Simulation summary

| Compound | Symmetry | Functional | Atomic volume [Å³/atom] | measured |
|---|---|---|---|---|
| Rb₂S₄SrTh | #10 | r2SCAN+rVV10 | 30.1 | - |
| Co₂Sn₂Y | #11 | r²SCAN | 19.4 | - |
| Y8Co5 | P21/c | r²SCAN | 23.9 | volume = 23.95 Å³/atom (diffraction) |
| Ba₃O₉U₂V | #164 | r2SCAN+U | 15.7 | - |
| Po2Se3S | C2/m | r2SCAN+rVV10 | 29.1 | - |
| BaGdKMo₃O₁₂ | #5 | r²SCAN | 15.2 | - |
| boron(III) chloride (BCl₃) | #176 | r2SCAN+rVV10 | 24.8 | volume = 26.21 Å³/atom (diffraction) |
| Cs3Nb2Cl9 | P63/mmc | r2SCAN+rVV10 | 28.9 | - |
| AgMg₆Rh₂ | #136 | r²SCAN | 17.3 | - |
| Rb₂S₃Th | #12 | r2SCAN+rVV10 | 30.9 | - |
| Ca₃Pd₂Sr₄ | #12 | r²SCAN | 38.4 | - |
| F₃FrRb₂ | #71 | r²SCAN | 24.7 | - |
| ordered CaIn₀.₅Ga₀.₅ | #123 | r²SCAN | 26.4 | - |
| Mg2InGa8 | P4/mmm | r²SCAN | 19.2 | - |
| Fr₂S₂Te | #36 | r2SCAN+rVV10 | 37.3 | - |
| CuPdZn₆ | #166 | r²SCAN | 13.5 | - |